According to GW (G0W0@LDA), AlSb (space group F-43m) (+1.5% biaxial strain in the (001) plane) has a computed band-gap energy of 1.3 eV. In experiments on unstrained AlSb (F-43m), the band gap is 1.65 eV (indirect).

At the WC level, GaYN2 (space group P3m1, #156) shows a computed band-gap energy of 0.8 eV.

According to DFT-PBE, L21 AlFeCo2 (remark: doubtful) has a DOS within ~0.2 eV of EF of 0.255 states/eV per atom and a spin polarization near EF of 71.25 %.

At the PET-OMat-S (machine-learned potential) level, defect chalcopyrite CdGa2Se4 (space group I-4) (+1.5% biaxial strain in the (110) plane) shows a total energy per atom referenced to zero strain of 2.537 meV/atom and a ⟨σ∥⟩ (tension positive) of 0.982 GPa.

At the MACE-MPA-0 (machine-learned potential) level, AlInYN3 (space group P4mm, #99) shows an average volume per atom of 12 Å3/atom.

According to DFT-PBEsol, Pb2CGe (space group R3m, #160) has a formation energy from the elements of 1.0 eV per atom.

According to revPBE, Sn2SiGe3 (space group Cm) (remark: doubtful: it includes the strain energy of another functional's geometry) has a formation energy from the elements of 0.1 eV per atom.

According to LAK, Zr3SiO8 (space group Pmmm) (remark: doubtful: it includes the strain energy of another functional's geometry) has a formation energy from the elements of -3.1 eV per atom.

According to DFT-PBEsol, M'-yttrium orthotantalate has a computed band-gap energy of 4.0 eV. When it is measured, the optical gap is 5.1 eV (at an unstated temperature, from absorption and luminescence, on a powder).

According to DFT-PBEsol, TiHfGe2 (space group Pmma, #51) (+2.4% biaxial strain in the (001) plane) has a DOS within ~0.2 eV of EF of 0.495 states/eV per atom and a ⟨σ∥⟩ (tension positive) of 4.389 GPa.

According to MS2, ZrTiO4 (space group Cmmm) (+1% biaxial strain in the (001) plane, other dimensions held) has a computed lowest direct bandgap of 2.633 eV. In the lab, unstrained ZrTiO4 (alloy, Pbcn) shows a band gap of 3.65 eV (diffuse reflectance at room temperature).

According to DFT-PBEsol, In2Ca3N4 (space group C2/c, #15) has an electron band mass of 0.15 m_e.